Calculated properties

Calculations on triclinic BeAl2Te2Se2 (No. 1) with r2SCAN meta-GGA (remark: doubtful) yield an electron effective mass of 0.45 m₀. Calculations on KGaSe2 (C2/c) (+1.6% biaxial strain in the (001) plane) with GGA-PBEsol yield a cell volume per atom of 30.0 Å³/atom. Calculations on L10 PtPd (No. 123) with r2SCAN meta-GGA yield a 300 K lattice-scattering resistivity in the basal plane of 9.471 micro-ohm cm, a phonon contribution to the c-axis resistivity at 300 K of 9.884 micro-ohm cm, an electron-phonon coupling constant λ of 0.485 and a mean free path l_e of conduction electrons at 300 K of 6.522 nm. Calculations on orthorhombic TaMoIr2 (No. 65) with MS-B86bl yield a formation energy per atom of -0.47 eV per atom. With HSE06 hybrid DFT, we obtain for tetragonal Rb2CdF2I2 (No. 139) a formation energy per atom of -1.95 eV per atom. Calculations on hexagonal BaPdO3 (No. 186) with WC (remark: doubtful) yield a reciprocal of the direction-averaged inverse hole effective mass of 3.110 m₀. Calculations on CsCl-type CoSi (No. 221) (-0.75% biaxial strain in the (001) plane) with HSE06 hybrid DFT yield a theoretical bandgap energy of 0.00 eV. Calculations on Sn2CuIn (P4/mmm) with HSE03 yield a theoretical bandgap energy of 0.00 eV. With HSE06 hybrid DFT, we obtain for tetragonal ZnAl2Se4 (No. 111) (+1.5% uniaxial strain along [110]) a theoretical E_g (direct) of 2.962 eV, a strain energy of 1.556 meV per atom and an axial stress under uniaxial loading (tensile positive) of 1.401 GPa. Measurements on unstrained ZnAl2Se4 (I-4) find a band gap of 3.52 eV (13 K, optical energy gap). With HSE06 hybrid DFT, we obtain for rhombohedral MgHf2C (No. 160) (remark: doubtful: it includes the strain energy of another functional's geometry) a formation energy per atom of -0.54 eV per atom. With r2SCAN+D3(BJ), we obtain for trigonal BeS (No. 164) a D_calc of 2.188 g/cm^3, a mean NN distance of 2.081 Å, a lattice parameter a of 3.458 Å, a cell parameter along the c axis of 6.018 Å and an average S-site bond length (4 nearest neighbors) of 2.110 Å. When BeS (cubic, F-43m) is measured, the density is 2.36 g/cm³ (298 K). With MACE-MPA-0 (machine-learned potential), we obtain for TaNbC2 (P-6m2) a lowest Γ-point phonon frequency excluding acoustic modes (imaginary reported as negative) of 135.6 cm^-1. Calculations on Rb2SCl6 (Fm-3m) (-0.5% uniaxial strain along [111]) with r2SCAN meta-GGA (remark: without LO-TO splitting) yield a highest Γ-point phonon frequency of 343 cm^-1. Calculations on orthorhombic NbVS5 (No. 62) with GGA-PBEsol yield a lowest Γ-point phonon frequency excluding acoustic modes (imaginary reported as negative) of -147.3 cm^-1. With DFT-LDA, we obtain for hexagonal SrO (No. 194) (started as wurtzite) a low-frequency dielectric constant of 9.5. In the lab, SrO (Fm-3m) shows a static permittivity of 13. Calculations on tetragonal ordered Zn0.2Hg0.8Se0.4Te0.6 (No. 119) with Stillinger-Weber (force field) yield an elastic stiffness c44 of 19.61 GPa, an isotropic Poisson ratio (VRH) of 0.343, a longitudinal acoustic velocity (polycrystalline average) of 3.003 km/s, a polycrystalline transverse sound velocity of 1.468 km/s and a Debye temperature (elastic) of 157.5 K. With GGA-PBEsol, we obtain for Ca3BrCl5 (Amm2) a G_VRH of 15.94 GPa, a Hill-averaged Young's modulus of 41.39 GPa, an isotropic Poisson ratio (VRH) of 0.298, a longitudinal acoustic velocity (polycrystalline average) of 4.340 km/s and a polycrystalline transverse sound velocity of 2.327 km/s. With GGA-PBEsol, we obtain for trigonal Ba2MgS3 (No. 164) (on the lattice of Sr2MgS3) a lowest Γ-point phonon frequency excluding acoustic modes (imaginary reported as negative) of 83.24 cm^-1. Calculations on orthorhombic Ga2Sc2BN5 (No. 44) with r2SCAN meta-GGA yield a reciprocal of the direction-averaged inverse hole effective mass of 1.015 m₀. With PET-OMat-S (machine-learned potential), we obtain for orthorhombic PtPd2 (No. 63) (-4.5% uniaxial strain along [001]) a lowest Γ-point phonon frequency excluding acoustic modes (imaginary reported as negative) of 85.20 cm^-1. With r2SCAN+rVV10, we obtain for SrGa2Si2 (P-3m1) a cell volume per atom of 22.2 Å³/atom. With PET-MAD-S 1.6 (machine-learned potential), we obtain for tetragonal Sr2SbH (No. 129) a lowest Γ-point phonon frequency excluding acoustic modes (imaginary reported as negative) of 56.30 cm^-1. Calculations on tetragonal TiMo2Al2 (No. 127) with DFT-LDA yield a DOS within ~0.2 eV of E_F of 0.384 states/eV per atom. Calculations on cubic CoAl2 (No. 225) (on the lattice of PtAl2) with r2SCAN meta-GGA yield a theoretical bandgap energy of 0.00 eV.